Compound & Space group & System & Functional & Result & measured \\
\hline
Ge1 Te6 Y2 Zr1 & P6_3/mcm & - & r²SCAN+rVV10 & total magnetic moment per atom 0.00 μB per atom & - \\
barium cobalt arsenide (Ba2CoAs2) & Ibam & - & r²SCAN & largest atom-resolved magnetic moment 2.07 μ_B; saturation magnetic polarisation Js 0.00 T; ferromagnetic stabilization energy relative to the lowest competing magnetic order -55 meV per magnetic atom & - \\
yttrium carbide (Y4C7) & P2_1/c & - & the learned potential PET-MAD, at its own relaxed structure and not DFT's & MLIP-relaxed volume 14.46 Å³ per atom; MLIP formation energy (MLIP-relaxed structures) -0.451 eV/atom; MLIP energy above competing phases (MLIP-relaxed structures) -34 meV atom⁻¹ & - \\
Mg1 O3 Se1 & Pnma & - & r²SCAN+rVV10 & formation energy -1.81 eV/atom & Mg1 O3 Se1 (phase not stated): formation enthalpy = -899.75 kJ/mol (298 K) \\
RuSF2 & P21 & - & r²SCAN+rVV10 & formation energy -1.45 eV/atom & - \\
rhombohedral perovskite LaCuO3 & - & - & r²SCAN+U & largest atom-resolved magnetic moment 0.79 μ_B; saturation magnetic polarisation Js 0.00 T; ferromagnetic stabilization energy relative to the lowest competing magnetic order -184 meV per magnetic atom & - \\
Ge2 O6 Ti1 & C2/c & (110) slab & r²SCAN & surface energy γ 0.64 J m⁻² & - \\
O6 Si1 Ti3 & P-1 & - & r²SCAN+U & formation energy -3.04 eV/atom & - \\
zinc iron telluride (ZnFe2Te4) & I-4 & start: r²SCAN & spin-polarised G₀W₀@r²SCAN & energy of the lowest unoccupied d state above the CBM (G0W0 from r2SCAN) 0.00 eV & - \\
RbPO3 & C2/c & - & r²SCAN & formation energy -2.30 eV/atom & RbPO3 (P21/c): formation enthalpy = -1237 kJ/mol (298.15 K, National Bureau of Standards evaluation of decomposition pressures) \\
Ga2 N3 Si1 & Cm & - & r²SCAN & volumetric mass density 5.34 g/cc; decomposition energy ΔEd (compound minus competing phases) 185 meV atom⁻¹; cohesive energy Ec 4.80 eV/atom & - \\
gold ruthenium selenide (Au2RuSe3) & C2/m & - & r²SCAN+rVV10 & total magnetic moment per atom 0.00 μB per atom & - \\